Co3Zn2O8 in P63mc | PBEsol | average volume per atom: 9.7 Å³ per atom
delta-Ga2O3 | MACE-MPA-0 (machine-learned potential) | average volume per atom: 10.3 Å³ per atom; vs expt.: Ga2O3 (C2/m): volume = 10.44 Å³/atom (273 K, diffraction)
Co2V4Si5 in Ibam | PBE | average volume per atom: 12.3 Å³ per atom
ordered InP0.5As0.5 in Pm, under biaxial strain of -0.5% in the (001) plane | PBEsol | average volume per atom: 26.6 Å³ per atom
ordered Ga0.5Al0.5 in R-3m | LDA | average volume per atom: 16.3 Å³ per atom
ScGaAl2O6 in R3 | SevenNet-l3i5 (machine-learned potential) | average volume per atom: 9.7 Å³ per atom
Li3PbC2 in Imm2 | PBE | average volume per atom: 17.3 Å³ per atom
Y2GaScAs4 in P3m1, at 3 GPa | PET-MAD-S 1.6 (machine-learned potential) | average volume per atom: 26.7 Å³ per atom
Ni in Fm-3m | SCAN | average volume per atom: 10.3 Å³ per atom; vs expt.: volume = 10.94 Å³/atom (diffraction)
hcp Hf in P63/mmc | MACE-MPA-0 (machine-learned potential) | average volume per atom: 22.4 Å³ per atom; vs expt.: volume = 22.38 Å³/atom (diffraction)
YLaSb2Te2 in P4mm | PBEsol | average volume per atom: 28.6 Å³ per atom
TiSiO4 in Cmmm, uniaxial strain ∥ [001]: +1% | PBEsol | average volume per atom: 9.1 Å³ per atom